DFT results

| formula | space group | system | method | remark | result | measured |
|---|---|---|---|---|---|---|
| NbC | F-43m | - | DFT (PBE) | - | density of states within about 0.2 eV of the Fermi energy 0.488 states/eV per atom; ⟨vF⟩ 5.418 10⁵ m/s | - |
| tetragonal SrRuO3 | I4/mcm | - | AM05 | - | density of states within about 0.2 eV of the Fermi energy 0.592 states/eV per atom; degree of spin polarisation around EF -15.12 %; maximum local spin moment 1.016 Bohr magnetons | SrRuO3 (Pnma): ordered moment 1.4 μB (for Ru, neutron powder diffraction) |
| tetragonal KLaIrO4 | I4mm | - | WC | - | density of states within about 0.2 eV of the Fermi energy 0.523 states/eV per atom | - |
| trigonal Sn2CGe | P3m1 | - | AM05 | - | density of states within about 0.2 eV of the Fermi energy 0.190 states/eV per atom; ⟨vF⟩ 3.916 10⁵ m/s | - |
| fluorite-type CoSi2 | - | -1.5% biaxial strain in (111), no Poisson relaxation | DFT-LDA | - | density of states within about 0.2 eV of the Fermi energy 0.328 states/eV per atom; ⟨vF⟩ 7.729 10⁵ m/s; strain-induced change in total energy 8.514 meV atom⁻¹; ⟨σ∥⟩ (tension positive) -7.661 GPa | - |
| rhombohedral Os2MgZn4Ga | R-3m | - | WC | - | density of states within about 0.2 eV of the Fermi energy 0.397 states/eV per atom | - |
| orthorhombic HfTiGe2Si2 | F222 | - | r2SCAN meta-GGA | - | density of states within about 0.2 eV of the Fermi energy 0.322 states/eV per atom | - |
| cubic MnRu2Si | Fm-3m | at the lattice parameters of MnFe2Si | LAK | - | density of states within about 0.2 eV of the Fermi energy 0.429 states/eV per atom; ⟨vF⟩ 4.049 10⁵ m/s; degree of spin polarisation around EF 93.72 %; maximum local spin moment 2.978 Bohr magnetons | - |
| rhombohedral AuAlNI | R3m | - | DFT-LDA | doubtful: it relaxed to a cell whose proportions differ from the given one's by over 8% | density of states within about 0.2 eV of the Fermi energy 0.408 states/eV per atom; ⟨vF⟩ 5.568 10⁵ m/s | - |
| 1T-TaSe2 | - | - | PBE+D3(BJ) | - | density of states within about 0.2 eV of the Fermi energy 0.488 states/eV per atom; ⟨vF⟩ 5.664 10⁵ m/s | - |
| NiBi2Te4 | - | atomically thin sheet | WC | - | density of states within about 0.2 eV of the Fermi energy 0.817 states/eV per atom | - |
| monoclinic ordered SrGa1.5Al2.5 | P2 | - | PBE+D3(BJ) | - | density of states within about 0.2 eV of the Fermi energy 0.227 states/eV per atom | - |